HfSiO4 in I41/amd, -3% biaxial strain in the (001) plane
functional: PET-OMat-S+D3(BJ) (machine-learned potential)
cell volume per atom: 10.4 Å³ per atom
expt.: unstrained HfSiO4 (I41/amd): volume 10.73 Å³/atom (diffraction)

wurtzite CdS, +1% uniaxial strain along [1-100]
functional: rSCAN
cell volume per atom: 25.5 Å³ per atom
expt.: unstrained CdS (P63mc): volume 25.12 Å³/atom (diffraction)